DFT results

Ho2Cu4Ge3Si (P4mm)
functional: r²SCAN
remark: 4f moments left out
magnetic moment: 0.00 μB per atom

Na3Ni11Co3O28 (P1)
functional: r²SCAN+rVV10
theoretical V(dE_g/dV): -1.95 eV
hydrostatic pressure coefficient of Eg: 33.0 meV per GPa
theoretical hydrostatic deformation potential of the lowest direct gap (dE_g^dir/dlnV): -2.09 eV

Sc2MgGa2 (P4/mbm)
functional: r²SCAN
bulk modulus B: 76 GPa

YNi4Mn3O12 (Im-3)
functional: r²SCAN
crystallographic density Dx: 5.98 g/cm3
decomposition energy (negative if stable): 141 meV per atom
cohesive energy: 5.13 eV atom⁻¹
D(EF): 0.11 per eV per atom

Mn2F5 (C2/m)
functional: r²SCAN+U fit to orders, Monte Carlo
T_N from exchange constants fitted to spin-configuration energies: 262 K
lab value: Mn2F5 (phase not stated): Néel temperature 54 K (magnetic measurements)

Zn2CoO3 (Cmc21)
functional: r²SCAN
crystallographic density Dx: 5.58 g/cm3
decomposition energy (negative if stable): 50 meV per atom
cohesive energy: 4.14 eV atom⁻¹

CaI2 (Pnnm)
functional: r²SCAN+rVV10
magnetic moment: 0.00 μB per atom

Ba2NiNbO6 (R-3m), temperature: 1600
functional: PET-OMat, by classical dynamics at 300 K
linear thermal expansion coefficient at room temperature from molecular dynamics with a universal interatomic potential: 15.6 ×10⁻⁶ K⁻¹

MnPdBi (F-43m)
functional: r²SCAN+rVV10
maximum on-site magnetic moment: 4.26 μ_B
magnetization: 0.79 T
magnitude of the spin polarization at the Fermi level: 20 %
FM stabilisation energy against the most favourable competing order: 103 meV per magnetic atom

Mg3Be2Te5 (P2_1)
functional: HSE
theoretical VBM–CBM gap: 3.35 eV

CaSc3SbTe4 (P2_1/m)
functional: HSE
theoretical VBM–CBM gap: 0.38 eV

LiBePO4 (I-4)
functional: DD-RSH-CAM
theoretical VBM–CBM gap: 11.43 eV

EuMn2Sb2 (P-3m1)
functional: r²SCAN
shear modulus of elasticity: 28 GPa
Young modulus: 69 GPa

Li5NdCu2 (Cmmm)
functional: r²SCAN
remark: 4f moments left out
magnetic moment: 0.00 μB per atom

FeNiSb2 (P-3m1)
functional: r²SCAN+rVV10
maximum on-site magnetic moment: 2.59 μ_B
magnetization: 0.00 T
magnitude of the spin polarization at the Fermi level: 0.0 %
FM stabilisation energy against the most favourable competing order: -48 meV per magnetic atom

CaO2 (Pnma)
functional: r²SCAN
atomic volume: 12.7 Å^3/atom

CeOs4B4 (P4_2/n)
functional: GGA-PBE
crystallographic density Dx: 13.60 g/cm3
decomposition energy (negative if stable): -43 meV per atom
cohesive energy: 7.41 eV atom⁻¹
D(EF): 0.08 per eV per atom

NiFe2O2F4 (C2/m)
functional: r²SCAN+rVV10
E_f: -2.08 eV atom⁻¹

ZrP2S6 (R3)
functional: r²SCAN
E_f: -0.79 eV atom⁻¹

Ba2CeSbO6 (C2/m)
functional: r²SCAN
E_f: -2.87 eV atom⁻¹

TlPd3O4 (Fm-3m)
functional: GGA-PBE
crystallographic density Dx: 8.50 g/cm3
decomposition energy (negative if stable): -105 meV per atom
cohesive energy: 3.80 eV atom⁻¹
lab value: density 8.83 g/cm³ (cubic, calculated from lattice constant, X-ray density)

Ba2CrF6 (Pmmm)
functional: r²SCAN+U
crystallographic density Dx: 3.72 g/cm3

InAlCl4 (Pnma)
functional: HSE
theoretical Eg^dir: 4.90 eV

Ba2PbWO6 (C2/m)
functional: HSE
magnetic moment: 0.00 μB per atom

HfNbCo2 (Fm-3m)
functional: r²SCAN
magnetic moment: 0.77 μB per atom

YMnCo4 (P6_3/mmc)
functional: r²SCAN
crystallographic density Dx: 7.35 g/cm3
cohesive energy: 4.51 eV atom⁻¹
D(EF): 0.51 per eV per atom

HgCl (Cmcm)
functional: r²SCAN+rVV10
atomic volume: 26.4 Å^3/atom
lab value: HgCl (I4/mmm): volume 27.35 Å³/atom (diffraction)

V3O2N2H (P-6m2)
functional: GGA-PBE
atomic volume: 8.2 Å^3/atom

AgCr(SO4)2 (C2/m)
functional: r²SCAN+U
magnetic moment: 0.00 μB per atom

Na3Sc2(BO3)3 (R-3c)
functional: G₀W₀@r²SCAN
theoretical Eg,dir − Eg (G0W0, no excitonic effects): 0.00 eV

Bi2RuOsO8 (P-1)
functional: r²SCAN
crystallographic density Dx: 9.24 g/cm3
decomposition energy (negative if stable): -2 meV per atom
cohesive energy: 4.70 eV atom⁻¹
D(EF): 0.06 per eV per atom

FePO4 (P1)
functional: r²SCAN+U
magnetic moment: 0.00 μB per atom